First-principles data

* ordered Sn0.2Ge0.4Si0.4 (Cm, No. 8): HSE06@PBE calculated electronic band gap 0.78 eV
* AlB3P4 (Pmm2), at 1.5 GPa: PBE+D3(BJ) (remark: doubtful: the gap is so narrow that the bands may be crossed or inverted) calculated electronic band gap 0.06 eV
* Na2AuNbO4 (P-6m2, No. 187): GGA-PBEsol (remark: doubtful: it includes the strain energy of another functional's geometry) enthalpy of formation -1.46 eV atom⁻¹
* VS2, 2D slab, +1.2% biaxial strain in its plane: r²SCAN (remark: doubtful) N(E) within ~0.2 eV of E_F 0.311 states/eV per atom, largest local magnetic moment (spin contribution) 0.930 μ_B
* Nb2O5 (P2/m, No. 10): PBE+D2 calculated minimum direct energy gap 2.501 eV; vs expt.: Nb2O5 (orthorhombic T-phase, Pbam): band gap 3.42 eV (powder, UV-vis spectroscopy)
* Rb2YTe2F (Cmmm, No. 65): HSE06@PBE calculated minimum direct energy gap 2.197 eV
* ordered Si0.5Ge0.5 (P63/mmc, No. 194): LDA (VWN) N(E) within ~0.2 eV of E_F 0.375 states/eV per atom
* MgCdZnO3 (P3m1): LDA calculated electronic band gap 1.08 eV
* FeNiB2 (Amm2, No. 38): LDA N(E) within ~0.2 eV of E_F 0.497 states/eV per atom, mean Fermi speed 2.314 10⁵ m/s, spin polarisation in the vicinity of the Fermi level -8.36 %, largest local magnetic moment (spin contribution) 0.449 μ_B
* ordered In0.5Al0.5As0.5Sb0.5 (R3m, No. 160), -1.2% biaxial strain in the (0001) plane: PBE0 calculated minimum direct energy gap 1.134 eV
* GeSi5 (P3m1, No. 156), +0.75% biaxial strain in the (0001) plane: Tersoff (force field) (remark: without LO-TO splitting) highest phonon wavenumber at q = 0 (without LO–TO splitting) 519 cm-1
* PbSiGe2 (P3m1, No. 156), -0.8% uniaxial strain along [1-100]: MACE-MPA-0 (machine-learned potential) volume 26.5 Å^3/atom
* ordered Mg0.5Zn0.5Ga2O4 (F-43m, No. 216): PBEsol+D3(BJ) calculated electronic band gap 2.58 eV; vs expt.: Mg0.5Zn0.5Ga2O4 (alloy, spinel, Fd-3m): optical gap 4.75 eV (single crystal, optical absorption)
* 2H-WSe2, +0.8% uniaxial strain along [1-100]: GFN1-xTB (tight binding) lowest zone-centre optic mode frequency (negative when imaginary) 22.87 cm-1
* Cd2HgS2Se (P3m1, No. 156): GGA-PBE enthalpy of formation -0.49 eV atom⁻¹
* PdCoNi2 (P-6m2, No. 187): GGA-PBEsol volume 11.6 Å^3/atom
* ordered BaZr0.5Ti0.5O3 (Fm-3m, No. 225), +1.5% uniaxial strain along [110]: GGA-PBEsol density 6.225 g/cm^3, mean NN distance 2.168 angstrom, shortest Ti nearest-neighbour distance 1.968 angstrom, maximum first-shell bond length around titanium 1.989 angstrom, mean transverse strain ε_trans -0.362 %
* ordered Hf0.5Zr0.5VO4 (C222, No. 21): PBE+U calculated electronic band gap 0.88 eV
* A15 Ta3Ge: GGA-PBEsol enthalpy of formation -0.20 eV atom⁻¹
* orthorhombic Sb2O3 (Pccn, No. 56): PBE+D4 calculated electronic band gap 1.89 eV; vs expt.: optical gap 3.3 eV (orthorhombic)
* Ca2Ge (Fm-3m): PET-OMat-S (machine-learned potential) G_H 22.06 GPa, modulus of elasticity (Hill average) 54.10 GPa, elastic constant C11 73.93 GPa, elastic constant C12 12.42 GPa, elastic constant C44 17.62 GPa, Poisson's ratio (Voigt–Reuss–Hill average) 0.226
* ordered CoGe0.5Si0.5 (P21, No. 4), -0.8% biaxial strain in the (100) plane: PET-OMAD-S (machine-learned potential) volume 11.1 Å^3/atom
* ordered Mg0.5Zn0.5Te (P3m1, No. 156): PBE+D3(BJ) directionally averaged hole effective mass (harmonic mean) 0.284 m0
* monoclinic InGaO3 (C2/m, No. 12): HSE06@PBE calculated electronic band gap 3.37 eV; vs expt.: band gap 3.3 eV (β-Ga2O3 type, approximate)